Calculations on Sr2HfZrO6 in P4/mbm with PBEsol yield a computed lowest direct bandgap of 3.853 eV.
With WC, we obtain for I3 In1 Tl2 in Cmmm (at 3 GPa) a computed lowest direct bandgap of 0.798 eV.
Calculations on Br4 Cd3 F2 in I4/mmm with LDA yield a computed lowest direct bandgap of 1.605 eV.
With r²SCAN, we obtain for ScAlN2 in R-3m (+3% uniaxial strain along [11-20], other dimensions held) a computed lowest direct bandgap of 3.017 eV.
Calculations on Br2 Cs1 I1 Pb1 in P4/mmm with GW (G₀W₀@PBE) yield a computed lowest direct bandgap of 1.952 eV.
Calculations on O9 Sn1 Sr3 Zr2 in Cmmm (at 12 GPa) with vdW-DF-C09 yield a computed lowest direct bandgap of 4.132 eV.
With HSEsol, we obtain for In1 Ni2 O6 P1 in R3 a computed lowest direct bandgap of 3.425 eV and a maximum spin magnetic moment on a single atom of 1.676 μ_B.
With PBEsol, we obtain for a nanosheet of Pt1 S2 (on the lattice of PtSe2) a computed lowest direct bandgap of 1.472 eV.
Calculations on I6 Pb1 Rb2 Sn1 in P4/mmm with HSE06@PBE yield a computed lowest direct bandgap of 1.296 eV.
Calculations on Cd3Se2Te in P3m1 (P3m1 order with 33% unlike pairs) with PBE0@PBE yield a computed lowest direct bandgap of 1.504 eV.
With PBE, we obtain for Al1 Cu2 Ga1 O4 in C2/m a computed lowest direct bandgap of 1.396 eV.
Calculations on Al1 In1 O3 in Imma with HSE06@PBE yield a computed lowest direct bandgap of 3.272 eV.
With LDA, we obtain for Ge3Si3N8 in Cc a computed lowest direct bandgap of 3.295 eV.
Calculations on Li2 Nb1 O6 Ta1 in R-3 with HSE06@PBE yield a computed lowest direct bandgap of 4.934 eV.
With LDA, we obtain for Al4 Ga1 P5 in Imm2 (-0.5% uniaxial strain along [010]) a computed lowest direct bandgap of 1.500 eV.
Calculations on Ge3 Si5 in Cmm2 (at 4 GPa) with PBE yield a computed lowest direct bandgap of 0.358 eV.
Calculations on In3 S2 Sb1 Se4 in Cm (+1.5% uniaxial strain along [100]) with HSE06 yield a computed lowest direct bandgap of 1.174 eV.
With PBEsol, we obtain for Mg1 O4 Zn3 in Amm2 (+2% uniaxial strain along [100]) a computed lowest direct bandgap of 1.254 eV. In experiments on Mg1 O4 Zn3 (alloy, P63mc), the band gap is 3.83 eV (film, optical absorption).
Calculations on O5 Sn1 W1 in Pm with GW (G₀W₀@PBE) yield a computed lowest direct bandgap of 2.241 eV.
Calculations on a nanosheet of Cl2 Pb1 (on the lattice of PbBr2) with HSE06@PBE yield a computed lowest direct bandgap of 4.728 eV.
With PBE0, we obtain for Na2ZnHfO4 in C2/m a computed lowest direct bandgap of 5.801 eV.
Calculations on In4Ga2P3As3 in Cm (+2% uniaxial strain along [001]) with PBEsol (remark: doubtful: the gap is so narrow that the bands may be crossed or inverted) yield a computed lowest direct bandgap of 0.093 eV.
With GW (G₀W₀@LDA), we obtain for Al2 As1 In1 Sb2 in Cm a computed lowest direct bandgap of 0.978 eV.
Calculations on N2 Na1 Nb1 in R-3m (+1% uniaxial strain along [1-100]) with optB88-vdW yield a computed lowest direct bandgap of 1.118 eV.